1. LiNdSb2 (P4/nmm): r2SCAN+rVV10 mean atomic volume 25.4 Å³ per atom
2. AlYC (Cmcm): r2SCAN meta-GGA mean atomic volume 16.4 Å³ per atom
3. NbGeSb (P4/nmm): r2SCAN meta-GGA mean atomic volume 19.1 Å³ per atom
4. ScCa$_{2}$AsO$_{6}$ (R$\bar{3}$): HSE06 hybrid DFT mean atomic volume 11.2 Å³ per atom
5. ThAu$_{2}$F$_{6}$ (P$\bar{6}$2m): r2SCAN meta-GGA mean atomic volume 14.8 Å³ per atom
6. Zr2Ti3Tc2Zn (P4/mmm, no. 123): r2SCAN meta-GGA mean atomic volume 17.1 Å³ per atom
7. CaSr$_{2}$Cl$_{6}$ (P$\bar{6}$2m): r2SCAN+rVV10 mean atomic volume 23.9 Å³ per atom
8. LiSi6S (R-3m): r2SCAN meta-GGA mean atomic volume 19.5 Å³ per atom
9. CsNaZrO3 (I4mm, no. 107): r2SCAN meta-GGA mean atomic volume 16.8 Å³ per atom
10. CaZn2Al2 (I4/mmm): r2SCAN+rVV10 mean atomic volume 18.8 Å³ per atom
11. TlBa$_{2}$NaPo$_{4}$ (I$\bar{4}$2m): r2SCAN+rVV10 mean atomic volume 36.9 Å³ per atom
12. Ti$_{2}$Cr$_{2}$CN$_{3}$ (Imm2): r2SCAN meta-GGA mean atomic volume 9.3 Å³ per atom
13. Ga$_{2}$SrH$_{2}$ (P$\bar{3}$m1): r2SCAN meta-GGA mean atomic volume 15.7 Å³ per atom; vs observed: volume 15.71 Å³/atom (diffraction)
14. InPdLi$_{2}$ (F$\bar{4}$3m): r2SCAN meta-GGA mean atomic volume 16.1 Å³ per atom
15. NaVWO6 (P-1): r2SCAN meta-GGA mean atomic volume 12.9 Å³ per atom
16. CeRb$_{2}$Cl$_{6}$ (Fm$\bar{3}$m): r2SCAN+rVV10 mean atomic volume 30.2 Å³ per atom